Calculated properties

r²SCAN predicts that V₄Al₆Ca₅O₂₄ in I4₁22 has a bulk modulus B0 of 131 GPa.

r2SCAN+D4 gives ScCl2 in P63/mmc (remark: the magnetic order is undecided) a net magnetization of 0.00 μ_B/atom.

r²SCAN predicts that Rh₄PrB₄ in P4₂/nmc has an atomic volume of 12.0 Å^3/atom.

r²SCAN predicts that Mn₃B(101) in P4₂/n has a WF of 4.20 eV.

r²SCAN predicts that Pd₄Te in Fdd2 has a net magnetization of 0.00 μ_B/atom.

r²SCAN predicts that olivine-type Mg₂GeS₄ has a calculated smallest direct gap of 2.92 eV and a calculated Eg (with SOC) of 2.78 eV.

r²SCAN predicts that Mg2Pd6B in P63mc has a net magnetization of 0.00 μ_B/atom.

r²SCAN gives TaTiBa₂O₆(211) in Fm3̄m a surface formation energy of 1.32 J m-2.

r²SCAN predicts that NaGeB3 in Cmcm has a high-frequency dielectric constant ε∞ (r2SCAN) of 8.62.

r²SCAN gives a neutral indium vacancy defect (VIn) in InTlS₂ in R3̄m a ΔM_tot per vacancy of 1 μB.

Experiment gives Sc2ZnSe4 (Fd-3m) a band gap of 1.35 eV (powder, diffuse reflectance). r2SCANh gives Sc₂ZnSe₄ in Pnma a calculated VBM–CBM gap of 2.11 eV.

As measured, Y2O3 (Ia-3) has a band gap of 5.6 eV (approximate). HSE gives monoclinic Y2O3 in C2/m a calculated VBM–CBM gap of 5.62 eV.

HSEsol predicts that Pd₆AsS in Pmc2₁ has a calculated VBM–CBM gap of 0.00 eV.

r²SCAN predicts that BaBe12B in Fm-3c has a bulk modulus B0 of 96 GPa.

r²SCAN gives Pd₇Co₃Mn₂ in P3̄m1 a G-modulus of 62 GPa and a tensile modulus of 163 GPa.

r²SCAN gives HfLu₂CaSe₆ in Cmcm a ρ of 6.13 g/cm³, an energy relative to the most stable decomposition products of 24 meV atom⁻¹ and a cohesive energy of the solid of 5.19 eV/atom.